First-principles data

In experiments on OsP2 (Pnnm), the volume is 14.45 Å³/atom (120 K, diffraction). BEEF-vdW gives marcasite-type OsP₂ an average volume per atom of 15.0 Å^3/atom. Experiment gives Mn3Sn (P63/mmc) an ordered moment of 2.54 μB (single crystal, for Mn, single-crystal neutron diffraction at 300 K). revPBE gives Mn₃Sn in P6₃/mmc a Mn spin magnetic moment m_s of 3.15 Bohr magnetons.